HSE06, on the structure from r²SCAN+U, of the electrons alone, at long wavelengths gives ZnFe2V3O11 (space group P-1, #2) a refractive index in HSE06 of 2.209 and a birefringence in HSE06 of 0.108. r²SCAN gives chalcopyrite BeSnAs2 (space group I-42d, #122) a calculated band gap of 1.0 eV. perturbation theory (r²SCAN) gives In2Ga4O9 (space group P-3c1, #165) an electronic permittivity, as AMSET was given it of 4.2. r²SCAN predicts that HoPdGa2 (space group Cmcm, #63) has a density of 9.43 g/cm³, an energy above competing phases of -31 meV/atom and a states at Fermi level of 0.37 per eV per atom. r²SCAN gives KAlTiO4 (space group P31c) a volume of 16 Å³/atom. r²SCAN+rVV10 gives the (100) surface plane of BiAl2Se4 (space group P4/nnc, #126) a surface energy of 0.4 J/m2. r²SCAN+rVV10 gives Y5Te4I (space group I4/m, #87) (temperature: 300) a share of the heat-carrying phonons' scattering that is by four-phonon collisions at 300 K by the Boltzmann equation in r2SCAN of 19.3 % and a free path beyond which half of the heat is carried at 300 K by the Boltzmann equation in r2SCAN of 4.9 nm. r²SCAN gives Cs6BaCl8 (space group Fm-3m, #225) a net moment of 0.0 μB/atom. an optimally tuned hybrid with spin-orbit coupling gives SnS2 (space group Fd-3m) a calculated band gap of 2.2 eV. In the lab, SnS2 (P-3m1) shows a band gap of 2.22 eV (single crystal, n-type, grown by chlorine vapor transport). r²SCAN gives CeAu4Zn2 (space group I4/mmm, #139) an energy of formation of -0.5 eV/atom. r²SCAN+rVV10 predicts that ordered Mg0.5Hg0.5Te (space group R3m, #160) has an energy of formation of -0.6 eV/atom. r²SCAN predicts that NaNb3O8 (space group Ibam, #72) has a volume of 11 Å³/atom. Experimentally, it has a volume of 11.08 Å³/atom (diffraction). r²SCAN0 predicts that ν-DyBO3 (remark: 4f moments left out) has a net moment of 0.0 μB/atom. r²SCAN+rVV10 predicts that ordered Ge0.25Si0.75Te (space group R3m, #160) has a volume of 26 Å³/atom. r²SCAN predicts that CaErTe2 (space group R-3m, #166) has a phonon-limited resistivity at 300 K along the best direction in r2SCAN of 28.56 μΩ cm. HSE gives ScNbNi2Ge2 (space group R3m, #160) a calculated least direct gap of 1.52 eV.